DFT results

According to MACE-MPA-0 (machine-learned potential), zinc silicon nitride in R3m, no. 160 has an enthalpy of formation of -0.5 eV per atom.
According to r2SCAN, BaPbZrSnO6 in P4mm (remark: doubtful: it includes the strain energy of another functional's geometry) has an enthalpy of formation of -2.6 eV per atom.
According to PBE, Cu₄SiCO₆ in C2, no. 5 has an enthalpy of formation of -1.0 eV per atom.
At the PBE level, MoReS4 in P-6m2 (remark: doubtful: it includes the strain energy of another functional's geometry) shows an enthalpy of formation of -0.6 eV per atom.
According to LDA, GaIn₃Se₄ in I-42m, no. 121 has an enthalpy of formation of -0.4 eV per atom.
According to PBEsol, calcium titanate in Cmcm, no. 63 (remark: doubtful: it includes the strain energy of another functional's geometry) has an enthalpy of formation of -3.3 eV per atom. In experiments on CaTiO3 (Pnma), the formation enthalpy is -1661 kJ/mol (298 K, Kubaschewski's thermochemical tables).
According to PBE, B5AlN6 in R3 has an enthalpy of formation of -1.1 eV per atom.
According to revPBE, ScGe₂SbSe₅ in P3m1, no. 156 (remark: doubtful: it includes the strain energy of another functional's geometry) has an enthalpy of formation of -0.6 eV per atom.
According to PBE, In2NSb in R-3m has an enthalpy of formation of 0.3 eV per atom.
At the MS2 level, GeSi₃O₈ in C2, no. 5 (remark: doubtful: it includes the strain energy of another functional's geometry) shows an enthalpy of formation of -2.6 eV per atom.
At the PBE level, Fe₄MnSiP₂ in I4/mcm, no. 140 shows an enthalpy of formation of -0.3 eV per atom.
At the PBEsol level, Co₉NbWTi in P4mm, no. 99 (remark: doubtful: it includes the strain energy of another functional's geometry) shows an enthalpy of formation of -0.2 eV per atom.
At the PBEsol level, Sr₃GeSe in P3m1, no. 156 shows an enthalpy of formation of -1.0 eV per atom.
At the optB88-vdW level, Ta₂LiO₅ in Pnma, no. 62 (remark: doubtful: it includes the strain energy of another functional's geometry) shows an enthalpy of formation of -2.9 eV per atom.
At the PBE level, LiAlTe2 in R3m shows an enthalpy of formation of -0.6 eV per atom.
At the PBEsol level, niobium monocarbide in P6₃/mmc, no. 194 shows an enthalpy of formation of -0.5 eV per atom. Measurements on NbC (fcc, Fm-3m) find a formation enthalpy of -140.6 kJ/mol (298 K).